Computed values

Ag7In (Fm-3m) | r2SCAN | formation energy from the elements 0.0 eV per atom
Mo2SSe3 (P-1) | rVV10 | formation energy from the elements -0.6 eV per atom
HfGe2TiO8 (Imm2) | r2SCAN | formation energy from the elements -2.6 eV per atom
La3YO4F4 (I4mm) | SCAN+rVV10 | formation energy from the elements -4.3 eV per atom
BSiSbN4 (R3) | AM05 (remark: doubtful: it includes the strain energy of another functional's geometry) | formation energy from the elements -0.3 eV per atom
Rb3AuI2 (Immm) | PBEsol | formation energy from the elements -1.1 eV per atom
SrSi2 (R-3m) | PET-OMat-S (machine-learned potential) | formation energy from the elements -0.3 eV per atom [measured: SrSi2 (I41/amd): formation enthalpy = -120.9 kJ/mol (298 K, Knudsen effusion mass spectrometry and weight loss)]
Sn2TeSe6 (C2/m) | rVV10 | formation energy from the elements -0.2 eV per atom